hexagonal Ti9Cr4Fe intermetallic (P63/mmc) by r²SCAN -> net magnetization 0.22 μ_B/atom
rhombohedral ScNb2Co9 intermetallic (R-3m) by r²SCAN -> net magnetization 1.19 μ_B/atom
tetragonal Sr2FeHfO6 (strontium iron hafnium oxide) (P4/mmm) by r²SCAN+U -> net magnetization 0.40 μ_B/atom
rhombohedral La2MgAlO6 (lanthanum magnesium aluminum oxide) (R-3) by r²SCAN -> net magnetization 0.10 μ_B/atom
triclinic KNa2MnCl6 (potassium sodium manganese chloride) (P1) by r²SCAN+U+rVV10 -> net magnetization 0.40 μ_B/atom
LiSrMoF6 (P312) by r²SCAN+U -> net magnetization 0.33 μ_B/atom
monoclinic La6CO2N2 (C2/m) by r²SCAN -> net magnetization 0.11 μ_B/atom
NaBeTiTe3 (P21/m) by r²SCAN+rVV10 -> net magnetization 0.17 μ_B/atom
trigonal HfNb3Fe8 intermetallic (P3m1) by r²SCAN -> net magnetization 1.40 μ_B/atom
tetragonal PuCuPF (P4/nmm) by r²SCAN -> net magnetization 1.25 μ_B/atom
CoV2O6 (P21/c) by r²SCAN+U -> net magnetization 0.00 μ_B/atom [measured: CoV2O6 (P-1): saturation moment per atom = 0.3222 μB (powder, in a saturating field, 2 K, magnetisation isotherm)]
tetragonal Ce2SnH2 (cerium tin hydride) (I4/mmm) by r²SCAN -> net magnetization 0.00 μ_B/atom
triclinic Mn(PF6)2 (P-1) by r²SCAN+U+rVV10 -> net magnetization 0.00 μ_B/atom
KAg2CuCl6 (P1) by r²SCAN+rVV10 -> net magnetization 0.09 μ_B/atom
monoclinic MgMn2AsO4 (C2/c) by r²SCAN+U -> net magnetization 0.00 μ_B/atom
AgCuF4 (P21/c) by r²SCAN+U -> net magnetization 0.00 μ_B/atom
rhombohedral Yb3ScO6 (ytterbium scandium oxide) (R-3) by r²SCAN -> net magnetization 0.30 μ_B/atom
tetragonal Ca2EuSbBr3 (P4/mmm) by r²SCAN+rVV10 -> net magnetization 0.00 μ_B/atom
monoclinic Li4NiCo3(PO4)4 (Pm) by r²SCAN+U -> net magnetization 0.04 μ_B/atom
monoclinic CaPu4O12 (calcium plutonium oxide) (C2/m) by r²SCAN+U -> net magnetization 0.59 μ_B/atom
orthorhombic La4Y3 intermetallic (Immm) by r²SCAN -> net magnetization 0.00 μ_B/atom
orthorhombic LiScPu2O8 (lithium scandium plutonium oxide) (Cmmm) by r²SCAN+U -> net magnetization 0.00 μ_B/atom
tetragonal LaCoNiGe2 (lanthanum cobalt nickel germanide) (I-4m2) by r²SCAN -> net magnetization 0.33 μ_B/atom
triclinic MnIn2VCl6 (manganese indium vanadium chloride) (P-1) by r²SCAN+U -> net magnetization 0.80 μ_B/atom